First-principles data

IrGe in P213 / MS1 / density of electronic states g(E) within roughly 0.2 eV on either side of the Fermi level 0.153 states/eV per atom
trigonal RuCo₆Ag₃ in P3m1, #156, +3.6% uniaxial strain along [1-100] / TM / density of electronic states g(E) within roughly 0.2 eV on either side of the Fermi level 0.783 states/eV per atom / near-EF spin polarization -40.29 % / largest atomic spin magnetic moment 1.800 μ_B
tetragonal PtInPb in P4/nmm, #129 / HSE12+SOC / density of electronic states g(E) within roughly 0.2 eV on either side of the Fermi level 0.324 states/eV per atom
monoclinic Y₂NiZn in P2₁/m, #11 / r2SCAN+rVV10 / density of electronic states g(E) within roughly 0.2 eV on either side of the Fermi level 0.834 states/eV per atom
rhombohedral La₂NiVO₆ in R3̄, #148, at 3 GPa / r2SCAN meta-GGA (remark: doubtful: the run may have ended in a false, metastable or unconverged electronic or spin state) / density of electronic states g(E) within roughly 0.2 eV on either side of the Fermi level 0.467 states/eV per atom / near-EF spin polarization -100 %
trigonal CoCu₃Al₆ in P3m1, #156, -1.5% uniaxial strain along [1-100], other dimensions held / DFT (PBEsol) / density of electronic states g(E) within roughly 0.2 eV on either side of the Fermi level 0.191 states/eV per atom / total energy per atom referenced to zero strain 2.473 meV/atom / uniaxial stress (+ tensile, − compressive) -3.601 GPa
Co in Fm-3m, -3% uniaxial strain along [001], other dimensions held / HSE06 hybrid DFT / density of electronic states g(E) within roughly 0.2 eV on either side of the Fermi level 0.416 states/eV per atom / near-EF spin polarization -53.42 % / largest atomic spin magnetic moment 1.966 μ_B; vs expt.: Co (cubic close-packed (fcc), nanocrystalline, Fm-3m): ordered moment 1.8 μB (film, 21.6 nm, for Co, 300 K, SQUID magnetometry)
tetragonal HfRhIn₅ in P4/mmm, #123, at 2 GPa / DFT (PBEsol) / density of electronic states g(E) within roughly 0.2 eV on either side of the Fermi level 0.408 states/eV per atom